Within PBEsol, an isolated sheet of molybdenum vanadium sulfide (MoVS4) is found to have an average DOS within approximately ±0.2 eV of the Fermi level of 0.382 states/eV per atom.
Within CHGNet 0.3.0 (machine-learned potential), t-tellurium (+2% biaxial strain in (0001), no Poisson relaxation) (remark: doubtful: it relaxed to a cell whose proportions differ from the given one's by over 8%; without LO-TO splitting) is found to have a top zone-centre optical mode of 125 cm^-1. As measured, unstrained Te (P3121) has a highest zone-centre phonon of 141.2 cm⁻¹ (powder, Raman).
GaY2BN4 [Cm] was studied in PET-OMat-S (machine-learned potential) (remark: without LO-TO splitting), where its top zone-centre optical mode equals 1631 cm^-1.
Within PBEsol, calcium hafnium tin oxide (Ca2HfSnO6) [P4/mmm] is found to have a volume per atom of 13 Å^3/atom.
SbGa2PAs2 [Imm2] was studied in PET-OMat-S (machine-learned potential), where its lowest optical-branch frequency at the BZ center (negative for an imaginary mode) equals 55.93 cm^-1.
Within r2SCAN, gallium aluminum arsenide (GaAlAs2) [P3m1] (biaxially strained by +3.6% in the (0001) plane) is found to have a volume per atom of 24 Å^3/atom.
Within LDA, CuGaCl2Br2 [Cm] (remark: without LO-TO splitting) is found to have a top zone-centre optical mode of 274 cm^-1.
Within GW (G₀W₀@PBE), gallium aluminum nitride (GaAlN2) [P-6m2] is found to have a computed minimum direct band gap of 3.516 eV.